DFT results

PdPtNi2Si2 (P21/m) by MACE-MPA-0 (machine-learned potential) → B_0 182 GPa
(100) CaRhBi surface (Pnma, No. 62), 10.9 Å film by hybrid DFT (HSE06) → theoretical E_gap 0.00 eV
(110) Nb₈Ir surface (I4/mmm, No. 139), 6.8 Å film by DFT (r2SCAN) → surface energy γ 2.60 J m-2
(100) Ba₂HgSbBi surface (Cmc2₁, No. 36), 4.9 Å film by DFT (r2SCAN) → surface energy γ 0.52 J m-2
Ba2In6Sn (P-3m1), (11-20) surface, 13.5 Å film by r2SCAN+SOC (remark: doubtful: it includes the strain energy of another functional's geometry) → surface energy γ 0.51 J m-2
BiTeS (C2/m), (010) surface, 4.3 Å film by hybrid DFT (HSE06) (remark: doubtful: it includes the strain energy of another functional's geometry) → surface energy γ 0.16 J m-2
(11-20) SrIn₂SnO₆ surface (R-3, No. 148), 11.1 Å film by HISS+SOC → theoretical E_gap 4.07 eV
HfRhNi₄ (F-43m, No. 216), substitutional copper on the rhodium site (Cu(Rh)), 1 in 4 by optB86b-vdW → N(E) within ~0.4 eV of E_F 1.176 states/eV per atom
BaInTeO₆ (P312, No. 149) by MACE-MPA-0 (machine-learned potential) → shear modulus (VRH average) 20.80 GPa, E_Hill 56.27 GPa, c11 129.7 GPa, c12 79.86 GPa, c13 34.04 GPa, c33 69.78 GPa
CdMnBr₄ (R-3m, No. 166), substitutional iron on the manganese site (Fe(Mn)), 1 in 4 by PBEsol+SOC → cell spin magnetic moment 19 μ_B, maximum local spin moment 4.413 μ_B, magnitude of the largest atomic orbital magnetic moment 0.220 μ_B
NaBa₃TaO₆ (R-3c, No. 167) by DD-PBE0 → theoretical largest E_g near the Fermi energy 5.753 eV, theoretical occupied-unoccupied gap 5.753 eV
(11-20) Ba₂RhNi surface (R3m, No. 160), 8.5 Å film by hybrid DFT (HSE06) → N(E) within ~0.2 eV of E_F 0.370 states/eV per atom, spin polarisation near the Fermi level -0.85 %, maximum local spin moment 0.990 μ_B
CaPdMnGe2 (I-4m2) by r2SCAN+rVV10 (remark: doubtful: it includes the strain energy of another functional's geometry) → enthalpy of formation -0.65 eV/atom
Pb₄SSe₂Te (Cmmm, No. 65), neutral missing selenium atom (v(Se)), 32-atom cell by hybrid DFT (HSE06) → theoretical largest E_g near the Fermi energy 0.450 eV, theoretical occupied-unoccupied gap 0.450 eV
Sc₃Rh₂Cu (P2/m, No. 10) by DFT (r2SCAN) → atomic volume 16.8 Å^3/atom
LaRhAl₅ (P4/mmm, No. 123), neutral lanthanum-on-rhodium antisite defect (La(Rh)), 28-atom cell by DFT (r2SCAN) (remark: doubtful: a label or description may not fit the structure that was computed) → avg. 1NN radial relaxation around the defect (+ outward, − inward) 0.056 Å
Hf₂VC₃ (P-3m1, No. 164) by hybrid DFT (HSE06) (remark: doubtful: it includes the strain energy of another functional's geometry) → enthalpy of formation -0.84 eV/atom
Pt₅Se₆Te₄ (P-3m1, No. 164), substitutional phosphorus on the tellurium site (P(Te)) (site 2 of 2), 1 in 12 by r2SCAN+D3(BJ) → N(E) within ~0.4 eV of E_F 0.308 states/eV per atom
wolframite-type MgMoO₄, substitutional zirconium on the molybdenum site (Zr(Mo)), 25% Zr by hybrid DFT (HSE06) (remark: doubtful: the cells may be in different spin or electronic states, so their differences needn't come from the stated change) → mean distance between the dopant and its 4 nearest neighbours 2.039 Å
chalcopyrite CuBSe₂, substitutional iodine on the selenium site (I(Se)), 1 in 16 by hybrid DFT (HSE06) (remark: doubtful) → theoretical largest E_g near the Fermi energy 1.064 eV
ThTl₂F₆ (P-62m, No. 189), neutral interstitial thallium (Tlᵢ), 27-atom cell, from the pure elements by DFT (r2SCAN) (remark: doubtful: the cell, or its vacuum, may be too small for this result) → energy of formation 1.91 eV
Ca₂Au₃Zn₆ (P31m, No. 157), neutral zinc-on-gold antisite defect (Zn(Au)), 33-atom cell by DFT (r2SCAN) → N(E) within ~0.4 eV of E_F 0.389 states/eV per atom
SnPbSi₄CGe₅ (R3, No. 146) by PET-OMat-S (machine-learned potential) → atomic volume 22.0 Å^3/atom
TiTaCo₂Al₄ (Pmm2, No. 25) by HISS+SOC → N(E) within ~0.4 eV of E_F 0.219 states/eV per atom
Co3Se4O10Cl2 (C2/m), neutral Se vacancy, 38-atom cell by r2SCAN+rVV10 → cell spin magnetic moment 20 μ_B, maximum local spin moment 2.828 μ_B
(110) W₈Mo surface (I4/mmm, No. 139), 20.0 Å film by r2SCAN+SOC → electron work function 4.90 eV
(100) InAu₃Sn surface (Pmmn, No. 59), 11.1 Å film by DFT (PBEsol) → surface energy γ 0.73 J m-2
TaTe₄ (C2/c, No. 15) by vdW-DF3-opt2 → theoretical occupied-unoccupied gap 0.000 eV
Hf₃Sn₂Se₅Te₅ (P1, No. 1), neutral missing tellurium atom (v(Te)) (site 3 of 5), 30-atom cell by r2SCAN+D3(BJ)-ATM → N(E) within ~0.4 eV of E_F 0.220 states/eV per atom
MgZrRh (P4/nmm, No. 129), substitutional lead on the magnesium site (Pb(Mg)), 1 in 18 by r2SCAN+SOC (remark: doubtful: it includes the strain energy of another functional's geometry) → ΔE_sub 0.40 eV
CaNb₂O₆ (C2/m, No. 12) by DFT (PBEsol) → atomic volume 13.6 Å^3/atom [lab value: CaNb2O6 (Pbcn): volume 12.41 Å³/atom (diffraction)]
LaY₅Al₄ (P4/mmm, No. 123) by PET-OMat-S (machine-learned potential) → atomic volume 25.8 Å^3/atom